Simulation summary

[r²SCAN] TiOsP (P-62m), -2% biaxial strain in the (10-10) plane: average volume per atom = 13.5 A^3/atom
[PBE] Ba₂GaSbO₆ (P4/mmm): average volume per atom = 13.8 A^3/atom
[PBEsol] SiGe (P63/mmc): average volume per atom = 17.6 A^3/atom
[LDA] TaNbMo2Ni12 (Pmm2), -0.75% biaxial strain in the (001) plane: average volume per atom = 11.3 A^3/atom
[PBEsol] In₂NAs (R3m): average volume per atom = 21.3 A^3/atom
[r²SCAN] MgCdIn4Te8 (F-43m): average volume per atom = 33.3 A^3/atom
[PET-OMat-S (machine-learned potential)] PtNiSi (F4̄3m), at p = 10 GPa: average volume per atom = 14.0 A^3/atom
[MACE-MPA-0+D3(BJ) (machine-learned potential)] IrCoSi₂ (P2₁): average volume per atom = 11.8 A^3/atom
[PBEsol] cuprous chromite (C2/m), uniaxial strain ε = +0.8% along [001]: average volume per atom = 10.5 A^3/atom; vs measured: unstrained CuCrO2 (R-3m): volume = 10.91 Å³/atom (diffraction)
[vdW-DF-C09] ordered SrHf₀.₅Zr₀.₅N₂ (C2/m), uniaxial strain ε = +4.5% along [100]: average volume per atom = 14.6 A^3/atom
[MACE-MPA-0 (machine-learned potential)] lead diselenite (P2₁/c), uniaxial strain ε = -0.5% along [010]: average volume per atom = 17.7 A^3/atom; vs measured: unstrained PbSe2O5 (P21/c): volume = 15.58 Å³/atom (295 K, diffraction)
[CHGNet 0.3.0+D3(BJ) (machine-learned potential)] ordered W₀.₅Mo₀.₅Se₂ (C2/m), uniaxial strain ε = -4.5% along [010]: average volume per atom = 19.7 A^3/atom
[PBEsol] Ge₂BiSbTe₅ (P1): average volume per atom = 30.7 A^3/atom
[PBE] HfRuN2 (P-6m2): average volume per atom = 11.0 A^3/atom
[PBEsol] Fe₂PtNi (Pmmm): average volume per atom = 12.1 A^3/atom
[SevenNet-l3i5 (machine-learned potential)] Na₄MgTe₂Cl₂ (I4/mmm), uniaxial strain ε = -0.75% along [110]: average volume per atom = 25.9 A^3/atom
[PBEsol] SbAlPAs (Pmm2): average volume per atom = 21.3 A^3/atom
[PET-OMat-S (machine-learned potential)] ordered In₀.₅Ga₀.₅Bi (P4/mmm), +4.5% biaxial strain parallel to (001) (remark: doubtful: it relaxed to a cell whose proportions differ from the given one's by over 8%): average volume per atom = 29.6 A^3/atom
[LDA] L12 LaPb₃ (Pm3̄m), +2% biaxial strain parallel to (001): average volume per atom = 28.7 A^3/atom; vs measured: unstrained LaPb3 (Pm-3m): volume = 29.52 Å³/atom (diffraction)
[MACE-MPA-0 (machine-learned potential)] Be₂Ge (Fm3̄m): average volume per atom = 12.7 A^3/atom
[r2SCAN+rVV10] WMoSi4 (P4/mmm): average volume per atom = 13.3 A^3/atom
[PBEsol] Li₂Cd₂NAs (R3m), at p = 10 GPa: average volume per atom = 14.5 A^3/atom
[PBE] copper indium sulfide (P3m1): average volume per atom = 22.1 A^3/atom; vs measured: CuInS2 (I-42d): volume = 21.20 Å³/atom (diffraction)
[LAK] Pd₃In₂ (R3̄m): average volume per atom = 18.8 A^3/atom